{"formula": "tetragonal Ba2CoO3I", "sg": "P4/nmm", "xc": "r2SCAN+U+rVV10", "volume [Å³/atom]": 20.4}
{"formula": "Cs2LiThBr6", "sg": "R-3m", "xc": "r2SCAN+rVV10", "volume [Å³/atom]": 34.7}
{"formula": "monoclinic Ba2BiScO6", "sg": "C2/m", "xc": "GGA-PBE", "volume [Å³/atom]": 15.1}
{"formula": "orthorhombic CsCr2F6", "sg": "P212121", "xc": "r2SCAN+rVV10", "volume [Å³/atom]": 15.1}
{"formula": "rhombohedral CsRh3PbS2", "sg": "R-3m", "xc": "r²SCAN", "volume [Å³/atom]": 26.6}
{"formula": "Y2PtGe6", "sg": "Amm2", "xc": "r²SCAN", "volume [Å³/atom]": 20.1}
{"formula": "rhombohedral LiHoS2", "sg": "R-3m", "xc": "r2SCAN+rVV10", "volume [Å³/atom]": 19.8}
{"formula": "tetragonal HfMnIr2", "sg": "P4/mmm", "xc": "r²SCAN", "volume [Å³/atom]": 15.6}
{"formula": "hexagonal Co (cobalt metal)", "sg": "P63/mmc", "experimental value": "Co (Fm-3m): volume = 11.17 Å³/atom (diffraction)", "xc": "r²SCAN", "volume [Å³/atom]": 10.8}
{"formula": "triclinic KCrVO6", "sg": "P-1", "xc": "GGA-PBEsol", "volume [Å³/atom]": 14.3}
{"formula": "hexagonal NaBe4O4", "sg": "P-6m2", "xc": "r2SCAN+rVV10", "volume [Å³/atom]": 18.0}
{"formula": "A7 elemental phosphorus", "sg": "R-3m", "experimental value": "P (Cmce): volume = 19.03 Å³/atom (293 K, diffraction)", "xc": "r2SCAN+rVV10", "volume [Å³/atom]": 15.8}
{"formula": "tetragonal Sr5Si3", "sg": "I4/mcm", "experimental value": "volume = 32.17 Å³/atom (298 K, diffraction)", "xc": "r²SCAN", "volume [Å³/atom]": 32.3}
{"formula": "rhombohedral Cr3ZnC", "sg": "R-3m", "xc": "r²SCAN", "volume [Å³/atom]": 12.5}
{"formula": "tetragonal Ca3N2 (tricalcium dinitride)", "sg": "I4/mmm", "case": "spin-unpolarized", "xc": "r²SCAN", "volume [Å³/atom]": 18.9}
{"formula": "NaTl3V2O6F2", "sg": "P-3m1", "xc": "r2SCAN+rVV10", "volume [Å³/atom]": 16.5}